Computed values

Calculations on HfVTi$_2$O$_8$ (space group Cmm2, no. 35) (under biaxial strain of +1% in the (100) plane) with PBEsol yield a mean atomic volume of 10.9 A^3/atom.

Calculations on NaAuHg (space group P-6m2) with RPBE yield a mean atomic volume of 22.8 A^3/atom.

When ZnPt3 (Pm-3m) is measured, the volume is 14.75 Å³/atom (diffraction). With PBEsol, we obtain for L12 ZnPt3 (space group Pm-3m) a mean atomic volume of 14.6 A^3/atom.

With PET-OMat-S (machine-learned potential), we obtain for B2 W$_{0.5}$Mo$_{0.5}$ a mean atomic volume of 16.0 A^3/atom.

Calculations on CrSeO$_4$ (space group C2/c, no. 15) with revPBE yield a mean atomic volume of 16.3 A^3/atom.

Experiment gives unstrained InGaO3 (P63/mmc) a volume of 11.42 Å³/atom (diffraction). With PET-OMAD-S (machine-learned potential), we obtain for InGaO$_3$ (space group R32, no. 155) (under biaxial strain of -1.5% in the (10$\bar{1}$0) plane) a mean atomic volume of 11.0 A^3/atom.

Calculations on In$_3$SbP$_2$ (space group I$\bar{4}$m2, no. 119) (under biaxial strain of -1% in the (110) plane) with PBE yield a mean atomic volume of 29.4 A^3/atom.

With PBE, we obtain for Er$_3$Co$_6$Al$_2$ (space group Im$\bar{3}$m, no. 229) a mean atomic volume of 15.7 A^3/atom.